formula	symmetry	system	method	remark	result	experiment
HgIn3Ir	Pm-3m, no. 221	-	r2SCAN	-	volume 27.6 Å^3/atom	-
La2Te	R-3m, no. 166	-	PBEsol	-	bulk modulus B 37 GPa	-
Ba2GeTe4	Ama2	-	HSE06	-	volume 40.0 Å^3/atom	-
AgNa2P	Cmcm, no. 63	-	HSE06	-	computed smallest direct gap 1.32 eV	-
AsSc2Se	P6_3/mmc, no. 194	-	r2SCAN	-	bulk modulus B 89 GPa	-
Au4Ba3Sn4	Immm, no. 71	-	PBEsol	-	volume 28.5 Å^3/atom	-
Pd3P	Pnma	-	PBEsol	-	line resistivity at 8 nm linewidth and 300 K (square cross-section) 52.2 μΩ-cm	-
LiPt7	Fm-3m, no. 225	-	the bands' velocities (r²SCAN, with PBEsol's spin-orbit correction)	-	plasma energy ħω_p (r2SCAN) 5.83 eV	-
Zn3MnFe8O16	P-4m2	-	r²SCAN+U	-	lowest optical phonon frequency at Γ 116 cm-1	-
Pd2Y3	R-3, no. 148	(10-10) slab	r²SCAN+rVV10	-	specific surface energy 1.26 J/m²	-
monoclinic tungsten(VI) oxide	P2_1/c, no. 14	-	r²SCAN+U	-	ΔEf -2.20 eV atom⁻¹	formation enthalpy -200.8 kcal/mol, or -2.177 eV/atom (yellow, 298 K)
Cl2NaO4Sb3	Amm2, no. 38	-	r²SCAN+rVV10	-	volume 16.7 Å^3/atom	-
Sr2ZnMoO6	I4/m	-	HSE06	-	computed energy gap 3.63 eV	band gap 2.7 eV (powder, diffuse reflectance)
AgMg2AlSe4	I-42m	-	r2SCAN	-	shear modulus G 18 GPa; Young's modulus E 48 GPa	-
CaO2V	R-3m, no. 166	-	r2SCAN	-	frequency of the lowest-lying optical mode 217 cm-1	-
O8Ta3	Pmma, no. 51	(001) slab	r2SCAN	-	specific surface energy 0.69 J/m²	-
palladium	Fm-3m, no. 225	-	PBEsol	-	bulk modulus B 205 GPa	bulk modulus 181 GPa
NaSb	P2_1/c, no. 14	-	Boltzmann equation in r²SCAN	-	Wigner coherence term as a fraction of the total lattice thermal conductivity at 300 K (r2SCAN, Boltzmann transport) 18.77 %; anisotropy factor κ_lat(max)/κ_lat(min) at T = 300 K from the BTE with the r2SCAN meta-GGA 1.97; smallest eigenvalue of the κL tensor at 300 K (r2SCAN-BTE) 0.53 W/(m K); mean phonon Γ/ω (r2SCAN, 300 K) 5.7 %; average lattice thermal conductivity at 300 K (r2SCAN) 0.717 W/(m K)	-
Mg3S2Se	Cc, no. 9	-	HSE06	-	computed smallest direct gap 4.07 eV; mass density 2.51 g cm⁻³; energy relative to the most stable decomposition products 21 meV per atom	-
Hg2SiF5	Cm	-	r²SCAN+rVV10	-	shear modulus G 6 GPa; Young's modulus E 17 GPa	-
orthorhombic LGSe	-	(100) slab	r2SCAN	-	specific surface energy 0.44 J/m²	-
Sc4BSe3	R-3m	spin-orbit: if heavy	anisotropic Eliashberg theory in r²SCAN	-	anisotropic Eliashberg Tc (r2SCAN, with any spin-orbit correction) 0.0 K	-
Ba5Bi2O2	C2/m, no. 12	-	r2SCAN	-	magnetic moment 0.00 μ_B/atom	-
FLi4O4V	P2_1, no. 4	-	r2SCAN	-	ΔEf -2.68 eV atom⁻¹	-
AgAs2Sm	Pnma, no. 62	-	linear response in r²SCAN	-	electron-phonon coupling strength from r²SCAN with any correction for spin-orbit interaction 0.22	-
Cd3Na	Fm-3m, no. 225	-	r²SCAN+rVV10	-	ratio of the two largest principal plasma energies (smaller/larger) 1; flat-surface solar absorptance 16 %; luminous transmittance in daylight (10 nm film) 25 %; −ε1/ε2 at 633 nm 2.45; reflectivity R(λ = 633 nm) 88 %; reflectance difference between polarizations at 633 nm 0 points	-
lithium gadolinium molybdate	I-4, no. 82	-	r²SCAN+U	the magnetic order is undecided	highest magnetic moment on any atom 6.89 Bohr magnetons; magnetization 0.55 T; FM stabilisation energy against the most favourable competing order 0.0 meV per magnetic atom	-
BeAl2SiN4	Pc	temperature: 300	Boltzmann equation in the hybrid HSE06	-	average lattice thermal conductivity at 300 K from the Boltzmann transport equation (HSE06) 119.88 W/(m K); smallest principal value of the HSE06 BTE lattice thermal conductivity tensor at 300 K 105.02 W/(m K); anisotropy factor κ_lat(max)/κ_lat(min) at T = 300 K from the BTE with the HSE06 hybrid functional 1.22; mean relative phonon linewidth at 300 K (HSE06) 0.2 %; coherence (tunnelling) conductivity normalised to total κL at 300 K (HSE06 + BTE) 0.15 %	-
CHfTa2	Cmmm, no. 65	-	r²SCAN, from the optical spectrum	-	Drude plasma energy ħω_p 4.62 eV	-
β-hafnium molybdate	-	-	HSE06	-	ΔEf -2.36 eV atom⁻¹	-
Ca2CdHgSe4	I-42m, no. 121	-	r²SCAN+rVV10	-	ΔEf -1.20 eV atom⁻¹	-
Al2GeN4Zn	Pmn2_1, no. 31	-	r²SCAN+rVV10, quasi-harmonic to first order	-	c-axis CTE at 300 K (r2SCAN) 3.2 ppm/K	-